DFT results

Task: estimate the MACE-MPA-0 (machine-learned potential) result for Ti$_{2}$VW$_{3}$N$_{6}$ [Imm2, orthorhombic].
Answer: transverse acoustic velocity v$_{T}$ in polycrystalline form 3.760 km s⁻¹ and elastic Debye temperature θ$_{D}$ 588.9 K

Task: estimate the PET-OMat-S (machine-learned potential) result for KMgSb [P4/nmm, tetragonal].
Answer: mean atomic volume 33 Å^3/atom
Experimentally, it has a volume of 31.65 Å³/atom (diffraction).